First-principles data

r2SCAN+rVV10 run on KIn4As3 [P-3m1, no. 164] finished: energy of formation = -0.33 eV per atom
r2SCAN+rVV10 run on AgRuS3 [R-3c, no. 167] finished: net moment = 0.00 μB per atom
r2SCAN+U run on AuV3O6 [P2/m, no. 10] finished: volume = 12.8 Å³ per atom
r²SCAN run on MgAl2SiO6 [P2_1/c, no. 14] finished: volume = 10.0 Å³ per atom
r²SCAN run on TaWRe [I4mm] finished: density = 18.92 g/cm³, cohesive energy = 8.04 eV/atom, states at Fermi level = 0.41 per eV per atom
HSE06 run on CaCdO2 [R-3m, no. 166] finished: calculated band gap = 3.41 eV [experimental value: Cd0.5Ca0.5O (alloy, Fm-3m): optical gap 2.83 eV]
r²SCAN run on HfFeZn2 [R-3m] finished: energy of formation = -0.07 eV per atom
GGA-PBEsol run on Fe7Co3Al10 [P2/m], (20-1) surface finished: surface energy = 2.39 J/m²
r²SCAN run on NiCuAg3 [Pbcm, no. 57] (remark: the magnetic order is undecided) finished: net moment = 0.13 μB per atom
r²SCAN run on Mo3N4 [Cmcm, no. 63] finished: volume = 10.7 Å³ per atom
HSEsol run on barium disulfide (BaS2) [Pna2_1, no. 33] finished: calculated least direct gap = 3.35 eV, calculated band gap with spin-orbit coupling = 3.20 eV, density = 3.85 g/cm³, energy above competing phases = 19 meV/atom [experimental value: BaS2 (C2/c): band gap 2.72 eV (nanostructure, diffuse reflectance); BaS2 (YbS2 type, C2/c): density 3.84 g/cm³ (single crystal, X-ray density, X-ray diffraction)]
r²SCAN run on TlRuO3 [R-3, no. 148] finished: calculated band gap = 0.74 eV
r2SCAN+DMFT at 600 K with U = 13 eV, paramagnetic run on Ni2O [Pn-3m, no. 224], u: 13.0, double counting: following, bands: r2scan, kelvin: 600 finished: paramagnet's gap by DMFT = 0.0 eV, paramagnet's largest lasting local moment along one axis by DMFT = 0.36 μB, largest instantaneous local moment along one axis by DMFT = 0.98 μB
r²SCAN run on CuZr2MoN4 [P21/m] finished: energy of formation = -1.04 eV per atom
HSE06 run on BiMnO4 [I41/amd] finished: calculated least direct gap = 2.16 eV
r²SCAN run on La3Au5Si2 [P-6m2, no. 187] finished: density = 10.44 g/cm³, energy above competing phases = 32 meV/atom, cohesive energy = 4.67 eV/atom, states at Fermi level = 0.61 per eV per atom